Simulation summary

Compound & Space group & Case & Theory & Remark & Result & measured \\
\hline
GaCo$_{3}$Sc$_{2}$ & R$\bar{3}$m & - & PBEsol & - & atomic volume 13.6 Å3/atom & - \\
Al$_{2}$In$_{2}$As$_{3}$Sb & Pmm2 & - & PET-OMat-S (machine-learned potential) & - & atomic volume 28.0 Å3/atom & - \\
InKCl$_{3}$ & R3 & - & HSE06 & - & calculated band gap E$_{g}$ 3.01 eV & - \\
PdPtEu$_{4}$ & C2/m & - & PBEsol & - & net magnetic moment μ 4.69 Bohr magnetons per atom & - \\
PdScAs & F$\bar{4}$3m & - & PBEsol & doubtful & total (electronic + ionic) dielectric constant 21.8 & - \\
SrMg$_{2}$Br$_{6}$ & P$\bar{6}$2m & - & r2SCAN & - & ΔE$_{f}$ -1.80 eV/atom & - \\
Mo$_{5}$Ta$_{3}$ & P$\bar{4}$m2 & - & MS0 & - & electronic density of states near the Fermi level (within about 0.2 eV) 0.522 states/eV per atom & - \\
SrGeSSe & P4/mmm & - & vdW-DF & - & atomic volume 27.9 Å3/atom & - \\
Y2ScInN4 & Cmmm & at 4 GPa & HSE06 & - & calculated band gap E$_{g}$ 1.89 eV & - \\
hexagonal MnCoGe & P63/mmc & -3% uniaxial strain along [11-20] & r2SCAN & - & lowest zone-center optical phonon frequency (negative if imaginary) -78.07 1/cm & - \\
K$_{6}$O$_{2}$S & P$\bar{3}$1m & - & PBEsol & doubtful & average electronic part of the relative permittivity 3.377; n$_{avg}$ (long-wavelength limit, mean over directions) 1.838 & - \\
BAl$_{5}$N$_{4}$P$_{2}$ & P3m1 & - & r2SCAN+D4 & - & electronic density of states near the Fermi level (within about 0.4 eV) 0.057 states/eV per atom & - \\
Zn$_{2}$La$_{2}$AsSbO$_{2}$ & P4mm & - & HSE06 & - & lowest zone-center optical phonon frequency (negative if imaginary) 55.98 1/cm & - \\
Au$_{2}$Pt$_{3}$ & R$\bar{3}$m & - & HSE06 & - & ΔE$_{f}$ 0.02 eV/atom & - \\
Ti2NiPd & P4mm & - & HSE06 & - & calculated band gap E$_{g}$ 0.00 eV & - \\
Zn$_{3}$LiRbO$_{4}$ & Cm & - & MN12-L & - & calculated band gap E$_{g}$ 1.86 eV & - \\
Nb2PbC & P63/mmc & - & PBEsol & - & electronic density of states near the Fermi level (within about 0.2 eV) 0.427 states/eV per atom; G$_{Hill}$ 80.03 GPa; VRH-averaged elastic modulus E 206.1 GPa; single-crystal elastic constant C11 270.7 GPa; single-crystal elastic constant C12 100.1 GPa; single-crystal elastic constant C13 118.5 GPa & - \\
NbTa$_{2}$Si$_{3}$C$_{6}$ & P3m1 & - & MACE-MPA-0 (machine-learned potential) & - & single-crystal elastic constant C11 267.8 GPa; single-crystal elastic constant C12 147.0 GPa; single-crystal elastic constant C13 120.7 GPa; single-crystal elastic constant C33 275.3 GPa; single-crystal elastic constant C44 -19.52 GPa & - \\
VTa$_{2}$NbC$_{2}$ & Pm & - & r2SCAN+SOC & - & atomic volume 13.2 Å3/atom & - \\
ZnAu$_{2}$CaSr & Imm2 & under uniaxial strain of +1% in the [001] direction & PBEsol & without LO-TO splitting & highest Γ-point phonon frequency 163 1/cm & - \\
TaAlPb$_{2}$O$_{6}$ & Fm$\bar{3}$m & biaxial ε$_{∥}$ = -3%, (001) plane & r2SCAN & - & atomic volume 11.7 Å3/atom & - \\
rhombohedral BaTiO3 & R3m & - & PBEsol & - & K$_{0}$ 125 GPa & bulk modulus = 124 GPa (rhombohedral perovskite, 175 K, high-pressure neutron powder diffraction) \\
Ga$_{2}$Rh$_{3}$V & P4/mmm & - & PBEsol & - & single-crystal elastic constant C33 298.6 GPa; single-crystal elastic constant C44 121.0 GPa; VRH Poisson's ratio 0.313; longitudinal sound velocity v$_{l}$ (polycrystalline) 5.893 km/s; polycrystalline transverse sound velocity 3.077 km/s; θ$_{D}$ from the mean sound velocity 432.1 K & - \\
Cd6SeSTe4 & C2 & - & PET-OMAD-S (machine-learned potential) & - & ΔE$_{f}$ -0.35 eV/atom & - \\